Nb2Cr3Mo in R-3m; PBEsol; mean atomic volume 14 A^3/atom
trigonal Ga3Al5N7P in P3m1, trigonal; PET-MAD-S 1.6 (machine-learned potential); mean atomic volume 12 A^3/atom
cubic ReO3 in Pm-3m; PBEsol; mean atomic volume 13 A^3/atom; vs expt.: volume = 13.02 Å³/atom (diffraction)
cubic Ag2HfSO6 in Fm-3m, cubic, under 2.5 GPa; PBEsol; mean atomic volume 10 A^3/atom
CuNiSn in P-62m; r2SCAN; mean atomic volume 15 A^3/atom
orthorhombic Nb2MoVS8 in Pmm2, orthorhombic; rVV10; mean atomic volume 19 A^3/atom
orthorhombic Ag2HgGeSe2Te2 in Fmm2, orthorhombic; PBEsol; mean atomic volume 29 A^3/atom
rhombohedral NiFe2TiO6 in R3, rhombohedral; PET-OMat-S (machine-learned potential); mean atomic volume 10 A^3/atom
monoclinic AlSBr in P21/m, monoclinic; HSE06+D3(BJ); mean atomic volume 25 A^3/atom
Ti3Pt4 in I4/mmm; PET-OMat-S (machine-learned potential); mean atomic volume 16 A^3/atom
monoclinic RbKGe2H6 in Pm, monoclinic; PET-OMat-S (machine-learned potential); mean atomic volume 19 A^3/atom
monoclinic SrLaAgZn in Pm, monoclinic, Pm-ordered, unlike-pair fraction 75%; r2SCAN; mean atomic volume 30 A^3/atom
HfTaNbWC4 in Cm, -1.5% uniaxial strain along [001]; PBEsol; mean atomic volume 11 A^3/atom
rhombohedral Cs3K3P2 in R-3m, rhombohedral; PBEsol; mean atomic volume 47 A^3/atom
monoclinic RuPt2PdSi4 in Pm, monoclinic; LDA; mean atomic volume 14 A^3/atom
orthorhombic BaCuSO in Pmmm, orthorhombic; AM05; mean atomic volume 20 A^3/atom